Computed values

Within r2SCAN+D3(BJ)-ATM, the (110) face of Ta₃Nb₅ (P4/mmm) (t_film = 6.9 Å) is found to have a calculated band-gap energy of 0.0 eV. A film, in (112̄0) orientation, of BaAg₂Al (approximately 11 Å thick, indexed in the ordered unit cell, with Li on the outermost Ag sites) was studied in DFT-HSE06, where its calculated band-gap energy equals 0.0 eV. Within DFT-HSE06, the (001) face of B20 FeSi (t_film = 6.6 Å) is found to have a calculated band-gap energy of 0.0 eV. Experiment gives bulk FeSi (P213) a band gap of 0.06 eV (electrical transport). HC₂N₃ (Cmc2₁) was studied in r2SCAN+D3(BJ)-ATM, where its calculated band-gap energy equals 5.0 eV. In3Se2S2 (Imma) was studied in vdW-DF-cx, where its calculated band-gap energy equals 0.0 eV. Within DFT-PBEsol, InGaAl4SbAs5 (Cm) is found to have a calculated band-gap energy of 0.4 eV. LaFeCoB₂ (I4̄m2) was studied in DFT-r2SCAN, where its calculated band-gap energy equals 0.0 eV. Within DFT-PBEsol, the (110) face of Mo₂GeSi₃ (P4mm) (t_film = 9.1 Å) is found to have a calculated band-gap energy of 0.0 eV. MgHg3SeTe3 (R3m) was studied in r2SCAN+D4, where its calculated band-gap energy equals 0.0 eV. Within GFN1-xTB (tight binding), Ag₂ClI (I4̄2d) is found to have a calculated band-gap energy of 2.7 eV. Within DFT-HSE06, Co₃PdFe (Cmcm) is found to have a calculated band-gap energy of 0.0 eV. Within HISS, Fr₂HgF₂Cl₂ (I4/mmm) is found to have a calculated band-gap energy of 4.4 eV.